Calculated properties

Task: estimate the r2SCAN result for the (11-20) surface of InGa2P3 (space group P3m1) (7.9 Å film).
Answer: calculated Eg 1.53 eV

Q: What does PBEsol+D3 give for AlB3Sb3As (space group R3m)?
A: The calculated Eg is 0.00 eV.

Task: estimate the HSE06@PBE result for a sheet of Mo3S5Se (space group Cm) (2-layer stack).
Answer: calculated Eg 1.71 eV

Task: estimate the PBEsol+D3(BJ) result for GaAl3In4As4Sb4 (space group R3m).
Answer: calculated Eg 0.00 eV

In experiments on ZrO2 (P42/nmc), the band gap is 5.8 eV (tetragonal).
Task: estimate the r2SCAN result for t-ZrO2.
Answer: calculated Eg 4.59 eV

Task: estimate the PBEsol result for Sc2GaN3 (space group P-3m1).
Answer: calculated Eg 0.69 eV

Measurements on MoS1.5Se0.5 (alloy, P63/mmc) find an optical gap of 1.79 eV (1 layer, photoluminescence).
Q: What does HSE06@PBE give for a sheet of ordered MoS1.5Se0.5 (space group P2_1/m) (2-layer stack)?
A: The calculated Eg is 1.64 eV.

Task: estimate the PBE result for Al3In3Sb2PAs3 (space group P31m).
Answer: calculated Eg 0.34 eV

Q: What does PBE give for the Cu3Ag2Cl4Br (11-20) surface (space group R3m) (5.9-Å-thick slab)?
A: The calculated Eg is 1.35 eV.

In the lab, bulk InGaO3 (β-Ga2O3 type, C2/m) shows a band gap of 3.3 eV (approximate).
Task: estimate the PBE0@PBE result for the InGaO3 (0001) surface (space group R-3) (14.1-Å-thick slab).
Answer: calculated Eg 4.06 eV

Task: estimate the PBEsol result for delta-MgB2H8.
Answer: calculated Eg 5.10 eV

Task: estimate the PBE result for the Al3YN4 (010) surface (space group Cm) (4.9-Å-thick slab).
Answer: calculated Eg 1.52 eV

Task: estimate the PBE0@PBE result for the Li4NH (001) surface (space group I4_1/a) (7.4-Å-thick slab).
Answer: calculated Eg 2.54 eV

Q: What does HSE06@PBE give for the α-quartz BeF2 (0001) surface (5.3-Å-thick slab)?
A: The calculated Eg is 9.54 eV.

Task: estimate the LDA result for a sheet of ordered Sn0.75Ge0.25O (space group I4mm) (1 layer thick).
Answer: calculated Eg 2.58 eV

Task: estimate the PBE0@PBE result for the thortveitite-type Cd2As2O7 (110) surface (11.1-Å-thick slab).
Answer: calculated Eg 4.30 eV

Q: What does WC give for the (11-20) surface of InGaBi2 (space group R-3m) (8.5 Å film)?
A: The calculated Eg is 0.00 eV.

Experimentally, WO3 (monoclinic, P21/c) has a band gap of 2.8 eV.
Task: estimate the GW (G0W0 from PBE) result for WO3 (space group P4/nmm).
Answer: calculated Eg 1.08 eV

Q: What does rev-vdW-DF2 give for the TaSiC2 (11-20) surface (space group R3m) (4.8-Å-thick slab)?
A: The calculated Eg is 0.00 eV.

Experimentally, bulk GeO2 (hexagonal, quartz type, P3121) has a band gap of 6.6 eV.
Q: What does PBEsol give for the alpha-quartz GeO2 (0001) surface (space group P3_121) (7.6-Å-thick slab)?
A: The calculated Eg is 2.77 eV.

Q: What does PBEsol give for the InGa2AsSb2 (11-20) surface (space group P3m1) (8.6-Å-thick slab)?
A: The calculated Eg is 0.66 eV.

Task: estimate the GLLB-SC result for ordered ZnS0.5Se0.5 (space group P3m1).
Answer: calculated Eg 2.51 eV

Task: estimate the PBEsol result for the (0001) surface of Ga3NO3 (space group P63/m) (4.7 Å film).
Answer: calculated Eg 0.79 eV

Q: What does HSE06 give for ordered Sr0.5Ca0.5 (space group P4/mmm)?
A: The calculated Eg is 0.00 eV.